First-principles data

With r2SCAN meta-GGA, we obtain for La3Ni2 [C2/m] an atomic volume of 26.0 Å³ per atom.
With r2SCAN meta-GGA, we obtain for RbHg3F9 [P6/mmm] an ε_2 at 0.5 eV excluding the intraband (Drude) term of 6.6, an ε_2 at 0.75 eV excluding the intraband (Drude) term of 3.8, an ε_2 at 1 eV excluding the intraband (Drude) term of 1.8, an ε_2 at 1.25 eV excluding the intraband (Drude) term of 0.84, an ε_2 at 1.5 eV excluding the intraband (Drude) term of 0.19 and an ε_2 at 2 eV excluding the intraband (Drude) term of 0.09.
Calculations on LaVNiP2 [I-4m2] with r2SCAN meta-GGA yield a K_0 of 107 GPa.
Calculations on CsCdTiCl6 [C2] with r2SCAN+U+rVV10 shifted to the HSE06 gap yield a long-wavelength refractive index of 1.70, an ε_inf of 2.89, an index of refraction n for 589 nm light of 1.73, a birefringence in the long-wavelength limit of 0.020, a birefringence Δn at 589 nm of 0.025 and an Abbe number (ν_d) of 27.
Calculations on zincblende MgSe with r2SCAN+rVV10 yield a shear modulus of 17.2 GPa, a modulus of elasticity of 46.3 GPa, a Poisson's ratio (μ) of 0.35, a density ρ of 3.29 g/cc, a bulk modulus (K) of 50.7 GPa and a universal anisotropy of 1.3. As measured, MgSe (Fm-3m) has a bulk modulus of 62.8 GPa (powder, energy-dispersive X-ray diffraction under pressure). As measured, MgSe (rock salt, Fm-3m) has a density of 4.21 g/cm³.
With r2SCAN+rVV10 shifted to the HSE06 gap, we obtain for CuS2Cl6 [P-1] a long-wavelength refractive index of 2.12, an ε_inf of 4.52, an index of refraction n for 589 nm light of 2.73, a birefringence in the long-wavelength limit of 0.438, a birefringence Δn at 589 nm of 1.135 and a photon energy hν at the 1 per micron onset of direct absorption of 2.15 eV.
Calculations on Tl2U3O8(TeO3)2 [P-1] with HSE06 hybrid DFT yield a computed smallest direct gap of 3.88 eV, a computed band-gap energy (incl. SOC) of 3.48 eV and a computed min. direct gap (incl. SOC) of 3.58 eV.
With r2SCAN meta-GGA, we obtain for Sc5Pt2Sb [I4/mcm] a real part of the dielectric constant at a wavelength of 633 nm of -2.8 and an imaginary part of the relative permittivity at 633 nm of 13.